When Sc5InGaN7 (R3m) is calculated with DFT-r2SCAN, the energy of formation is -1.58 eV per atom.
We ran PBEsol+D3 on In4Pb (P-3m1) and found that its volume is 25.7 Å³ per atom.
We ran DFT-PBEsol on Mg2Ag3PdAl4 (P1) (+0.8% [100] uniaxial strain) and found that its volume is 16.9 Å³ per atom.
When Ni2PdCuIn2 (P3m1) is calculated with DFT-PBEsol, the density is 9.959 g/cm³, the mean distance to the nearest neighbour is 2.599 Å, the lattice constant a is 4.311 Å, the lattice constant c is 5.355 Å and the mean distance from the Pd site to its 14 nearest neighbours is 2.835 Å.
When SrCoSn2Ge (I4mm) is calculated with optB88-vdW (remark: doubtful: it includes the strain energy of another functional's geometry), the energy of formation is -0.40 eV per atom.
We ran HSEsol on WMo2Se6 (P-6m2) and found that its calculated band gap is 1.45 eV.
When NaO2Br (C2/c) is calculated with DFT-PBEsol, the bulk modulus is 27 GPa.
When BaZrPbO5 (C2/c) is calculated with r²SCAN+rVV10, the mean electron mass is 0.40 electron masses.
When Zr8NiPtGa2 (P422) is calculated with MACE-MPA-0 (machine-learned potential) (remark: without LO-TO splitting), the top optical phonon is 191 cm⁻¹.
When FeCo8 (I4/mmm) (+1.6% [100] uniaxial strain) is calculated with DFT-PBEsol, the net moment is 1.72 μB per atom.
In the lab, Sb (R-3m) at ambient pressure shows a volume of 30.14 Å³/atom (diffraction). We ran vdW-DF on bcc Sb (under 4 GPa pressure) and found that its volume is 28.0 Å³ per atom.
We ran LAK on CdSn4Se5 (I4/m) (under 4.5 GPa pressure) and found that its volume is 26.4 Å³ per atom.